Calculated properties

| Compound | Symmetry | System | measured | Theory | Mean atomic volume [Å³/atom] |
|---|---|---|---|---|---|
| CuGe₄Se₃Te₂ | No. 107 | - | - | PET-OMat-S (machine-learned potential) | 23.8 |
| Al₃Ga₃S₆TeSe₂ | No. 8 | +3% (001) biaxial strain | - | DFT-r2SCAN | 24.5 |
| Au2NbSe | R-3m | - | - | DFT-r2SCAN | 20.7 |
| Nb₄Ru₃PtSi₈ | No. 121 | - | - | DFT-PBEsol | 14.7 |
| Sc3Hf2ZrIr6 | Cmmm | - | - | LDA+SOC | 16.3 |
| PtCoNi2B4 | Pm | - | - | DFT-PBEsol | 8.5 |
| PX-phase lead titanate | - | under 10 GPa pressure | PbTiO3 (I4/m) at ambient pressure: volume = 14.65 Å³/atom (293 K, diffraction) | PET-OMAD-S (machine-learned potential) | 12.8 |
| SrGeP2O8 | C2/m | -1.2% biaxial strain in the (001) plane | unstrained SrGeP2O8 (C2/c): volume = 12.17 Å³/atom (293 K, diffraction) | DFT-r2SCAN | 12.0 |
| SrCo₂Ga₅ | No. 71 | - | - | HSE12s | 17.4 |
| Pd₅Sn | No. 59 | - | - | DFT-PBEsol | 15.3 |
| Au₅AgSb | No. 123 | -4.5% (100) biaxial strain | - | DFT-r2SCAN | 19.2 |
| LiC2O2 | C2/m | - | - | r2SCAN0 | 10.8 |
| Zr₂Si₂CGe₃ | No. 35 | - | - | DFT-PBEsol | 18.3 |
| Ca₂Pd₂Ag | No. 15 | - | - | MACE-MPA-0 (machine-learned potential) | 22.6 |
| Ge₄SOTe₂ | No. 42 | - | - | DFT-r2SCAN | 27.3 |
| Cd₅Mg₂Se₇ | No. 160 | - | - | DFT-PBEsol | 27.6 |
| BaF2 | P4/nmm | -1.5% uniaxial strain along [110] | unstrained BaF2 (Fm-3m): volume = 19.86 Å³/atom (diffraction) | PET-OMat-S (machine-learned potential) | 19.0 |
| SrCdH₄F₈ | No. 22 | - | - | DFT-HSE06 | 11.6 |
| MnAg7 | I4/mmm | - | - | DFT-PBEsol | 16.4 |
| HfZr2TiS8 | C222 | - | - | MS1 | 23.7 |
| K₂PtI₃Br | No. 38 | - | - | DFT (LDA) | 35.2 |
| Ag₈Zr | No. 139 | - | - | SevenNet-l3i5 (machine-learned potential) | 18.7 |
| Mn₆Al₂BC | No. 166 | - | - | DFT-r2SCAN | 12.7 |
| HfMgTi₂As₂ | No. 107 | - | - | SevenNet-0 (machine-learned potential) | 17.2 |
| Zr₄V₂Ge₅ | No. 72 | - | - | PET-OMat-S (machine-learned potential) | 17.5 |
| TaRuCoNi | No. 47 | - | - | MACE-MPA-0 (machine-learned potential) | 13.2 |
| Zn3STe2 | C222 | -0.75% biaxial strain in the (001) plane | - | DFT-HSE06 | 23.1 |
| ScTi₅N₆ | No. 12 | - | - | PET-MAD-S 1.6 (machine-learned potential) | 9.8 |
| AgAlSiS₄ | No. 82 | - | - | DFT-PBEsol | 21.4 |
| C₂₂H₁₂S₄ | No. 2 | under 3 GPa pressure | C22H12S4 (P-1) at ambient pressure: volume = 10.92 Å³/atom (93 K, diffraction) | PET-MAD-S 1.6+D3(BJ) (machine-learned potential) | 9.4 |
| ScIn₃AlN₅ | No. 44 | +3% (001) biaxial strain | - | DFT-HSE06 | 14.3 |
| Pt₂In | No. 194 | -2% (0001) biaxial strain | - | DFT-HSE06 | 16.4 |